First-principles data

1. L12 Fe3Ge, +1% biaxial strain in the (001) plane: TPSS N(E) within ~0.2 eV of E_F 0.771 states/eV per atom, mean Fermi velocity ⟨v_F⟩ 2.793 10⁵ m/s, degree of spin polarisation around E_F -21.56 %, maximum local spin moment 2.310 Bohr magnetons [measured: unstrained Fe3Ge (Pm-3m): ordered moment 2.2 μB (for Fe, magnetization and Mossbauer spectroscopy)]
2. AlScTe3 (Cmc21, #36): r2SCAN+rVV10 (remark: doubtful: it includes the strain energy of another functional's geometry) E_f -0.99 eV/atom
3. scotlandite (lead(II) sulfite), +1.2% shear strain between [010] and [100]: PBEsol effective mass of electrons 0.70 m_0
4. InNbSiTa (P-3m1, #164): PBEsol lowest zone-center optical phonon frequency (negative if imaginary) 73.65 cm⁻¹
5. Ag2Rb2Se4Zr (C222, #21), at 4 GPa: HSE06 calculated minimum direct band gap 2.786 eV, optical transition energy (median) 6.234 eV
6. CSeTa2Te (P3m1, #156): LDA N(E) within ~0.2 eV of E_F 0.173 states/eV per atom
7. IrNaS2 (P-3m1, #164): vdW-DF-cx E_f -0.84 eV/atom
8. TaMoCN (P3m1), +0.5% biaxial strain in the (0001) plane: PBEsol N(E) within ~0.4 eV of E_F 0.406 states/eV per atom, E_strain 1.139 meV atom⁻¹, mean in-plane stress (negative in compression) 3.570 GPa
9. C8H12 (C2/c), at 4 GPa: r2SCAN+D3(BJ) lattice parameter a 13.64 Å, b-axis lattice constant 5.534 Å, c 8.030 Å, crystal density 1.363 g/cm^3, average nearest-neighbour interatomic distance 1.121 Å, smallest first-neighbour distance of carbon 1.077 Å [measured: C8H12 (C2/c): b = 6.072 Å (103 K, diffraction, on the paper's own axes)]
10. La2Cu2AlInGa4 (Pmm2), -0.75% biaxial strain in the (100) plane: PBEsol N(E) within ~0.2 eV of E_F 0.279 states/eV per atom, E_strain 1.243 meV atom⁻¹, mean in-plane stress (negative in compression) -1.348 GPa
11. CdInSSb (R3m, #160): BEEF-vdW lowest zone-center optical phonon frequency (negative if imaginary) 35.40 cm⁻¹
12. Ba2BiPbS6 (P4/mmm, #123): BLYP V/N 32.0 Å³ per atom
13. Al2In2N5Y (I-4m2, #119): PBEsol V/N 13.7 Å³ per atom
14. BaO4Sr (C2/m, #12), at 16 GPa: PBEsol optical transition energy (median) 10.07 eV
15. C4H4O2 (P21, #4): r2SCAN0 calculated energy gap 6.00 eV
16. K3NbO2SSe (Cmc21, #36): HSE12s (remark: doubtful: it includes the strain energy of another functional's geometry) configurational energy (Cm ordering taken as zero) 0.484 meV atom⁻¹
17. K3MoO4 (I-43m): PBEsol V/N 18.1 Å³ per atom
18. RbFeF6 (R-3m): PBEsol K_0 16 GPa
19. RbKCu4Cl4I2 (Pm), +3% biaxial strain in the (100) plane: HSE06 effective mass of electrons 0.37 m_0
20. CNTaV (R-3m, #166): SevenNet-0 (machine-learned potential) E_f -0.79 eV/atom
21. CuMnO2 (P-1): PBEsol lattice parameter a 2.845 Å, b-axis lattice constant 3.084 Å, c 5.868 Å, crystal density 5.596 g/cm^3, average nearest-neighbour interatomic distance 1.845 Å [measured: a = 5.575, b = 2.88, c = 5.893 Å (triclinic distorted delafossite, C-1 setting, 2 K, neutron powder diffraction, on the paper's own axes); CuMnO2 (crednerite, C2/m): density 5.49 g/cm³ (calculated from cell)]
22. orthorhombic-I hafnia, +4.5% shear strain between [001] and [010]: PET-OMAD-S (machine-learned potential) E_strain 9.148 meV atom⁻¹, σ_shear 5.960 GPa
23. Al4Bi3In3P4 (R3m, #160): MACE-MPA-0 (machine-learned potential) E_f -0.20 eV/atom
24. CaAuIn3 (I4mm): MACE-MPA-0 (machine-learned potential) E_f -0.38 eV/atom
25. Au2Bi2Cu3Ni (Amm2, #38): HSE12+SOC calculated energy gap 0.00 eV
26. Co2Ni3Pt2 (R-3m, #166): PBEsol+DMFT max. long-lived d moment (PM state) 1.452 Bohr magnetons, maximum equal-time d-shell moment 1.843 Bohr magnetons, quasi-particle mass in units of the bare band mass 3.305
27. WMoSeTe3 (P3m1): HSE12s calculated energy gap 0.58 eV
28. ferric oxychloride (P2/c, #13): BEEF-vdW net magnetization 0.00 Bohr magnetons per atom
29. niobium metal, +5.4% shear strain between [110] and [001]: LDA (remark: doubtful: the k-mesh, or the interpolation on it, may be too coarse) E_strain 1.675 meV atom⁻¹, σ_shear 0.648 GPa
30. Hg3Mg3Se5Te (P3m1, #156): PBEsol0 calculated minimum direct band gap 0.831 eV
31. Ag3AuCu16Hf4 (P-43m, #215), at 3 GPa: PBEsol calculated energy gap 0.00 eV
32. Cr2B (Fddd), +4.5% uniaxial strain along [100]: PBEsol V/N 9.4 Å³ per atom [measured: unstrained Cr2B (I4/mcm): volume 9.67 Å³/atom (diffraction)]